{"formula": "Ba2CoZnO2S2", "sg": "P3m1", "xc": "r²SCAN", "unit-cell parameter a [angstrom]": 4.052, "lattice constant c [angstrom]": 11.90, "ρ [g/cc]": 4.861, "average distance from each atom to its closest neighbor [angstrom]": 2.173, "minimum first-shell coordination distance d_min of O [angstrom]": 1.844, "longest O–X distance (X = first-shell neighbor) [angstrom]": 1.885}
{"formula": "H₂CoO₂", "case": "2D slab, spins parallel", "xc": "GGA-PBEsol", "unit-cell parameter a [angstrom]": 3.044, "z_max − z_min of the atomic positions [angstrom]": 4.089}
{"formula": "C₅H₁₂Cl₂N₂Pd", "sg": "P2₁2₁2₁", "case": "at 4.5 GPa", "xc": "r2SCAN+rVV10", "unit-cell parameter a [angstrom]": 6.757, "b-axis length [angstrom]": 9.238, "ρ [g/cc]": 2.567, "average distance from each atom to its closest neighbor [angstrom]": 1.221, "minimum first-shell coordination distance d_min of Cl [angstrom]": 2.157, "longest Cl–X distance (X = first-shell neighbor) [angstrom]": 2.740, "lab value": "C5H12Cl2N2Pd (P212121): a = 7.213, b = 10.595, c = 11.664 Å (150 K, diffraction, on the paper's own axes)"}
{"formula": "W3Si2", "sg": "P4/mbm", "case": "+1% biaxial strain in the (001) plane", "xc": "r²SCAN", "unit-cell parameter a [angstrom]": 6.629, "lattice constant c [angstrom]": 3.275, "ρ [g/cc]": 14.02, "average distance from each atom to its closest neighbor [angstrom]": 2.533, "minimum first-shell coordination distance d_min of W [angstrom]": 2.534, "longest W–X distance (X = first-shell neighbor) [angstrom]": 2.585}
{"formula": "Hf₃FeRh₂", "sg": "P4/mmm", "case": "+1.2% biaxial strain in the (001) plane", "xc": "r²SCAN", "unit-cell parameter a [angstrom]": 3.255, "lattice constant c [angstrom]": 9.488, "ρ [g/cc]": 13.16, "average distance from each atom to its closest neighbor [angstrom]": 2.768, "minimum first-shell coordination distance d_min of Rh [angstrom]": 2.782, "longest Rh–X distance (X = first-shell neighbor) [angstrom]": 3.255}
{"formula": "C₂HgN₂Se₂", "sg": "P2₁/c", "case": "-3% uniaxial strain along [010]", "xc": "HSE06+D3", "unit-cell parameter a [angstrom]": 6.107, "b-axis length [angstrom]": 4.188, "lattice constant c [angstrom]": 12.21, "ρ [g/cc]": 4.370, "average distance from each atom to its closest neighbor [angstrom]": 1.540, "minimum first-shell coordination distance d_min of Se [angstrom]": 1.820}
{"formula": "FeIr₄", "sg": "C2/m", "xc": "GGA-PBEsol", "unit-cell parameter a [angstrom]": 8.441, "b-axis length [angstrom]": 3.789, "lattice constant c [angstrom]": 5.966, "ρ [g/cc]": 20.27, "average distance from each atom to its closest neighbor [angstrom]": 2.653, "cell angle beta (conventional cell) [degrees]": 134.9}
{"formula": "niobium diselenide", "sg": "P6₃/mmc", "xc": "r2SCAN+D3(BJ)", "unit-cell parameter a [angstrom]": 3.469, "lattice constant c [angstrom]": 24.94, "ρ [g/cc]": 6.410, "average distance from each atom to its closest neighbor [angstrom]": 2.596, "minimum first-shell coordination distance d_min of Se [angstrom]": 2.596, "longest Se–X distance (X = first-shell neighbor) [angstrom]": 2.597, "lab value": "a = 3.44, c = 25.24 Å (4H, phase reported at Nb excess x 0.05-0.17); NbSe2 (2H, P63/mmc): density 6.3 g/cm³"}
{"formula": "Rb₂ZrI₃Br₃", "sg": "R3̄m", "case": "at 1 GPa", "xc": "HSE", "unit-cell parameter a [angstrom]": 7.883, "lattice constant c [angstrom]": 38.09, "ρ [g/cc]": 4.290, "average distance from each atom to its closest neighbor [angstrom]": 2.958, "minimum first-shell coordination distance d_min of Rb [angstrom]": 3.709, "longest Rb–X distance (X = first-shell neighbor) [angstrom]": 4.772}
{"formula": "Rb₂GeClBr₅", "sg": "I4mm", "case": "+2.4% biaxial strain in the (001) plane", "xc": "HSE", "unit-cell parameter a [angstrom]": 7.707, "lattice constant c [angstrom]": 10.32, "ρ [g/cc]": 3.676, "average distance from each atom to its closest neighbor [angstrom]": 2.725, "minimum first-shell coordination distance d_min of Ge [angstrom]": 2.287, "longest Ge–X distance (X = first-shell neighbor) [angstrom]": 2.493}
{"formula": "BaLaFe2O5", "sg": "P4/mmm", "case": "spins alternating (001) planes", "xc": "GGA-PBEsol", "unit-cell parameter a [angstrom]": 3.921, "lattice constant c [angstrom]": 7.487, "ρ [g/cc]": 6.750, "average distance from each atom to its closest neighbor [angstrom]": 2.104}
{"formula": "Mg₃P₂O₈", "sg": "Cmce", "case": "-1% biaxial strain in the (001) plane", "xc": "r²SCAN", "unit-cell parameter a [angstrom]": 5.825, "b-axis length [angstrom]": 10.79, "lattice constant c [angstrom]": 7.968, "ρ [g/cc]": 3.485, "average distance from each atom to its closest neighbor [angstrom]": 1.648, "minimum first-shell coordination distance d_min of P [angstrom]": 1.532, "lab value": "unstrained Mg3P2O8 (farringtonite, P21/c): density 2.76 g/cm³ (calculated X-ray density)"}